Computed values

r²SCAN run on V2CuNi5 (space group No. 65) finished: volume = 11.0 Å^3/atom
r2SCAN+D3(BJ) run on Mg3PtGa3Ge2 (space group No. 189) finished: volume = 17.3 Å^3/atom
PET-OMAD-S (machine-learned potential) run on TaIrSi (space group No. 62) finished: volume = 14.5 Å^3/atom; vs measured: volume = 14.64 Å³/atom (diffraction)
LDA run on VSCl (space group No. 12) finished: volume = 17.1 Å^3/atom
HISS run on Ca2SiGeO6 (space group No. 225) finished: volume = 9.6 Å^3/atom
N12 run on Sr4SiGeO8 (space group No. 65) finished: volume = 12.2 Å^3/atom
HSE run on Sc4AgAuHgAl (space group No. 12) finished: volume = 20.3 Å^3/atom
HSE run on Zr3Pt2PdAlIn2 (space group No. 38) finished: volume = 18.8 Å^3/atom
r²SCAN run on Ta2MoOs (space group Fm-3m) finished: volume = 16.3 Å^3/atom
PET-OMat-S (machine-learned potential) run on Hf2PdNi3Al2 (space group No. 156) finished: volume = 15.1 Å^3/atom
r²SCAN run on Yb2O2Se (space group P-3m1) finished: volume = 16.2 Å^3/atom; vs measured: volume = 16.41 Å³/atom (diffraction)
PET-OMAD-S (machine-learned potential) run on B-Ta2O5 (space group C2/c) finished: volume = 12.0 Å^3/atom; vs measured: Ta2O5 (Pmmm): volume = 12.73 Å³/atom (diffraction)
r²SCAN run on Mg2Cd3STe4 (space group No. 8) finished: volume = 32.2 Å^3/atom
optB88-vdW run on K5LiSb2 (space group No. 166) finished: volume = 37.3 Å^3/atom
GGA-PBEsol run on Fe5AlSi4 (space group No. 123) finished: volume = 10.4 Å^3/atom
r2SCAN+rVV10 run on H3OBr (space group No. 160) (remark: doubtful: it relaxed to a cell whose proportions differ from the given one's by over 8%) finished: volume = 12.4 Å^3/atom
r²SCAN run on Ti2VS3 (space group No. 182) finished: volume = 14.3 Å^3/atom
r²SCAN run on TaNb2W13 (space group No. 38) finished: volume = 16.3 Å^3/atom
r2SCAN+D3(BJ) run on Sc3AuO6 (space group No. 2) finished: volume = 11.3 Å^3/atom
r²SCAN run on Al2GaB3N6 (space group No. 157) finished: volume = 8.3 Å^3/atom
GGA-PBEsol run on rubidium copper trifluoride (RbCuF3) (space group No. 140) finished: volume = 13.8 Å^3/atom
rev-vdW-DF2 run on Si4SeS (space group No. 2) (remark: doubtful: it relaxed to a cell whose proportions differ from the given one's by over 8%) finished: volume = 22.1 Å^3/atom
LDA run on Ca2Sb2O2Se3 (space group No. 12) finished: volume = 20.8 Å^3/atom
GGA-PBEsol run on Ti5NiGa4 (space group No. 123) finished: volume = 14.6 Å^3/atom
MACE-MPA-0 (machine-learned potential) run on Pt5Au4 (space group I4/mmm) finished: volume = 16.6 Å^3/atom
GGA-PBEsol run on LiAl5S4Se4 (space group No. 111) finished: volume = 22.3 Å^3/atom
PET-OMAD-S (machine-learned potential) run on AgZnAlSe3 (space group P1) finished: volume = 23.5 Å^3/atom
TM run on dihafnium silicide (Hf2Si) (space group No. 189) finished: volume = 18.5 Å^3/atom
r²SCAN run on Sb2ScAlO6 (space group No. 160) finished: volume = 13.0 Å^3/atom
PET-OMAD-S (machine-learned potential) run on Hf2Ti4In2C (space group No. 139) (remark: doubtful: it relaxed to a cell whose proportions differ from the given one's by over 8%) finished: volume = 17.1 Å^3/atom
MACE-MPA-0 (machine-learned potential) run on Al3GaP2As2 (space group No. 139) finished: volume = 17.4 Å^3/atom
r²SCAN run on Ti4VIr3 (space group No. 139) finished: volume = 14.7 Å^3/atom